Computed values

Task: estimate the DFT-HSE06 result for Ni₂Cu₂Al₃ (I4mm) (under biaxial strain of -1.2% in the (001) plane).
Answer: cell volume per atom 12.1 Å3/atom

Q: What does MACE-MPA-0 (machine-learned potential) give for CaTiGe₂O₇ (C2) (under biaxial strain of -0.5% in the (001) plane)?
A: The cell volume per atom is 12.7 Å3/atom.

Q: What does DFT-PBEsol give for CsNaCd₂Sb₂ (P-3m1) (uniaxial strain ε = -1.5% along [1-100])?
A: The cell volume per atom is 31.3 Å3/atom.

Task: estimate the HISS+SOC result for Ta4Nb2C3 (P3m1).
Answer: cell volume per atom 13.7 Å3/atom

Task: estimate the PET-MAD-S 1.6 (machine-learned potential) result for WHf3S4Se4 (Cm) (Cm order with 50% unlike pairs).
Answer: cell volume per atom 23.1 Å3/atom

Q: What does optPBE-vdW give for Mg₂Hf₂Pt₄SbAs₃ (C2) (under biaxial strain of -1.6% in the (001) plane)?
A: The cell volume per atom is 20.1 Å3/atom.

Task: estimate the PET-OMat-S (machine-learned potential) result for IrPt (I41/amd).
Answer: cell volume per atom 15.0 Å3/atom

Q: What does r2SCAN+D3(BJ) give for 1T-TaTe₂ (P-3m1)?
A: The cell volume per atom is 27.2 Å3/atom.
Experiment gives TaTe2 (C2/m) a volume of 26.32 Å³/atom (diffraction).

Task: estimate the rev-vdW-DF2 result for 4H(a)-TaSe₂ (under biaxial strain of +4.5% in the (0001) plane).
Answer: cell volume per atom 23.3 Å3/atom
In experiments on unstrained TaSe2 (P63/mmc), the volume is 21.58 Å³/atom (diffraction).

Task: estimate the DFT-PBEsol result for MgCd₂ZnTe₄ (R3m).
Answer: cell volume per atom 32.4 Å3/atom

Q: What does PET-OMat-S (machine-learned potential) give for UCo₄Sn (F-43m) (uniaxial strain ε = +1% along [111])?
A: The cell volume per atom is 14.1 Å3/atom.

Q: What does DFT (LDA) give for CoWP₂ (P6₃/mmc)?
A: The cell volume per atom is 12.7 Å3/atom.

Q: What does DFT-PBEsol give for L12 TiPt3 (Pm-3m) (+1% uniaxial strain along [001])?
A: The cell volume per atom is 14.9 Å3/atom.
Measurements on unstrained TiPt3 (Pm-3m) find a volume of 14.80 Å³/atom (diffraction).

Q: What does DFT-PBEsol give for Cu₂InAlO₄ (P2/m) (under biaxial strain of +0.5% in the (100) plane)?
A: The cell volume per atom is 11.8 Å3/atom.

Q: What does MACE-MPA-0+D3(BJ) (machine-learned potential) give for Cs₃SbBr₆ (Fm-3m)?
A: The cell volume per atom is 46.3 Å3/atom.

Task: estimate the DFT-HSE06 result for K2SiBr6 (I4/m).
Answer: cell volume per atom 31.5 Å3/atom

Q: What does r2SCAN+rVV10 give for Pd3Ga (P63/mmc)?
A: The cell volume per atom is 14.5 Å3/atom.

Task: estimate the PET-OMAD-S (machine-learned potential) result for BaNiCl₆ (R-3m) (P = 4 GPa).
Answer: cell volume per atom 21.0 Å3/atom

Task: estimate the DFT-PBEsol result for LaPdAl5 (P4/mmm).
Answer: cell volume per atom 19.2 Å3/atom

Q: What does BLYP give for LiZrCu₄ (F-43m)?
A: The cell volume per atom is 14.6 Å3/atom.

Q: What does DFT (LDA) give for CsKNaYCl₆ (F-43m)?
A: The cell volume per atom is 27.7 Å3/atom.

Task: estimate the PET-OMAD-S (machine-learned potential) result for tetragonal Mo₂B (uniaxial strain ε = +1% along [001]).
Answer: cell volume per atom 12.0 Å3/atom
Experimentally, unstrained Mo2B (I4/mcm) has a volume of 12.15 Å³/atom (diffraction).

Task: estimate the DFT-PBEsol result for InGa5P2Sb4 (P3m1) (at 2 GPa).
Answer: cell volume per atom 25.7 Å3/atom

Task: estimate the DFT-PBEsol result for Ni8Si (I4/mmm).
Answer: cell volume per atom 10.3 Å3/atom

Task: estimate the DFT-r2SCAN result for Na₂IrF₆ (P-31m).
Answer: cell volume per atom 13.2 Å3/atom

Task: estimate the DFT-r2SCAN result for PbGeSi₃ (Imm2).
Answer: cell volume per atom 24.0 Å3/atom

Q: What does MACE-MPA-0 (machine-learned potential) give for Ge₃Si (C2/m) (uniaxial strain ε = +1% along [100])?
A: The cell volume per atom is 22.6 Å3/atom.

Task: estimate the r2SCAN+D3(BJ) result for Kr (P63/mmc).
Answer: cell volume per atom 46.3 Å3/atom

Task: estimate the optPBE-vdW result for Zn₂SiSe₄ (Fd-3m).
Answer: cell volume per atom 22.2 Å3/atom

Q: What does PET-OMAD-S (machine-learned potential) give for karrooite (MgTi₂O₅) (Cmcm) (under biaxial strain of -1.6% in the (010) plane)?
A: The cell volume per atom is 11.1 Å3/atom.
Measurements on unstrained MgTi2O5 (Cmcm) find a volume of 11.37 Å³/atom (diffraction).

Q: What does DFT-HSE06 give for Ba₂FeCu₃Ga₁₀ (Cm) (P = 2.5 GPa)?
A: The cell volume per atom is 18.1 Å3/atom.

Task: estimate the MACE-MPA-0+D3(BJ) (machine-learned potential) result for Sr₃LaRuZnO₈ (Amm2).
Answer: cell volume per atom 13.9 Å3/atom